[r²SCAN] BCoW (Pnma): mean atomic volume = 10.1 Å3/atom; vs lab value: volume 10.20 Å³/atom (diffraction)
[r2SCAN+rVV10] InSc3Se6 (P-6m2): density = 4.58 g cm⁻³, energy above the convex hull of competing phases = 222 meV per atom, E_coh per atom = 4.58 eV atom⁻¹
[r²SCAN] BBe4LiN4 (Pmmn): bulk modulus K = 214 GPa
[r2SCAN+U] CoO5V2 (C2/c): mean atomic volume = 12.1 Å3/atom